crystal & symmetry & system & observed & method & calculated band gap E$_g$ [eV] \\
\hline
1T-TiS$_2$ & P-3m1 & - & band gap 0.3 eV (give or take 0.1, an indirect gap, at an unstated temperature, by angle-resolved photoemission, on a nearly stoichiometric sample) & HSE06+D3(BJ) & 0.40 \\
Ba2TaO4 & I4/mmm & at 6 GPa & - & HSE06 & 0.00 \\
ScGaO$_3$ & R-3 & - & - & PBEsol0 & 6.92 \\
ZrSe$_2$ & R-3m & external pressure of 1 GPa & ZrSe2 (P-3m1) at ambient pressure: optical gap 1.2 eV (nominal composition, actually Se-deficient, optical measurements) & r2SCAN+D3(BJ) & 0.44 \\